Compound	Symmetry	System	observed	Functional	Remark	Result
NiPd₂IrGe₂	P2₁/m	(0 1 0)-oriented surface, 3.8 Å film	-	GGA-PBE	-	density of states within about 0.2 eV of the Fermi level 0.747 states/eV per atom
GeZrO₄	Cmmm	(1 0 0)-oriented surface, 6.6 Å film	-	GGA-PBE	-	electron affinity 6.2 eV
W2S3Se	Cm	sheet, 1 layer	-	PBE+D3(BJ)	-	computed band gap 1.9 eV
ordered Si₁.₅Ge₁.₅N₄	R3̄m	-	-	SevenNet-0 (machine-learned potential)	-	volume 9 Å³/atom
AlCu₆Ag₇	Pm	neutral vacant Ag site (next to 8 Ag, 2 Al and 2 Cu), 28-atom cell, from the pure elements	-	GGA-PBEsol	-	formation energy 0.8 eV
PtTiSi	F4̄3m	(1 1 0)-oriented surface, 10.4 Å film	-	revTPSS	-	ionization energy 4.2 eV
In3Ga2P4As	Imm2	-	-	PET-OMAD-S+D3(BJ) (machine-learned potential)	without LO-TO splitting	highest zone-center phonon frequency 352 cm-1
NaCl-type LiI	-	-	a = 6.01 Å (rock salt), density = 4.06 g/cm³ (activated scintillator)	GGA-PBEsol	-	lattice constant a 5.902 Å; density 4.324 g/cm³; mean distance to the nearest neighbour 2.951 Å; mean distance from Li to its 6 nearest neighbours 2.951 Å
TaTiSi₄	Amm2	neutral vacant Si site (site 2 of 4), 30-atom cell, from the pure elements	-	PET-MAD-S 1.6 (machine-learned potential)	-	formation energy 0.0 eV
L12 PdAu3	Pm-3m	neutral Pd vacancy, 32-atom cell	-	GGA-PBE	-	mean outward shift of the defect site's first shell of neighbours -0.032 Å; largest shift of a host atom 0.032 Å
Zn₂MgLiCaBa	Pm	-	-	SevenNet-0 (machine-learned potential)	-	shear modulus (Hill average) 6.90 GPa; Young's modulus (Hill average) 18.86 GPa; highest zone-centre vibration of the computed cell 264.7 cm⁻¹; energy of mixing from BaCaMg2Zn2 and BaCaLi2Zn2 in the Amm2 structure -5.536 meV/atom
tetragonal WPbO₄	-	(0 0 1)-oriented surface, 8.9 Å film	-	GGA-PBE	-	ionization energy 6.8 eV
InCsTe₃	P2₁/c	(0 1 0)-oriented surface, 19.9 Å film	-	LDA	-	electron affinity 3.4 eV
B1 AgCl	-	neutral vacant Ag site, 32-atom cell, Ag-rich	-	LAK	doubtful: it includes the strain energy of another functional's geometry	formation energy 1.0 eV
CuIrBeLi	F4̄3m	-	-	r²SCAN	-	lattice constant a 5.550 Å
ordered AlP₀.₅As₀.₅	P3m1	(112̄0)-oriented surface, 7.9 Å film	-	GGA-PBE	-	mean distance to the nearest neighbour 2.374 Å; distance between the film's outermost nuclei 6.578 Å; shortest distance between two atoms 2.322 Å
ZnGaInO₄	R3m	neutral Zn-on-Ga antisite, 28-atom cell, from the pure elements	-	MACE-MPA-0 (machine-learned potential)	-	formation energy 1.8 eV
LiAgS	I4/mmm	-	-	r²SCAN	-	highest zone-centre vibration of the computed cell 459.9 cm⁻¹
BaSrO2	P4/mmm	-	-	MACE-MPA-0 (machine-learned potential)	-	volume 20 Å³/atom
ordered CdSe₀.₂₅S₀.₇₅	P4̄3m	-	-	GGA-PBEsol	-	formation energy -0.6 eV/atom
ordered Mg₀.₅Zn₀.₅O	P3m1	(112̄0)-oriented surface, 9.9 Å film	Mg0.5Zn0.5O (alloy, P63mc): band gap = 4.5 eV (film)	HSE06@PBE	-	computed smallest direct gap 3.752 eV
TaNb4Ru5	C2/m	-	-	SevenNet-0 (machine-learned potential)	-	volume 16 Å³/atom
As2Sb2SeS5	-	sheet	-	HSE06@PBE	-	computed band gap 0.8 eV
PdTe₂	Pa3̄	Pd-site Pt, 1 in 8	-	SevenNet-l3i5 (machine-learned potential)	-	substitution energy 0.0 eV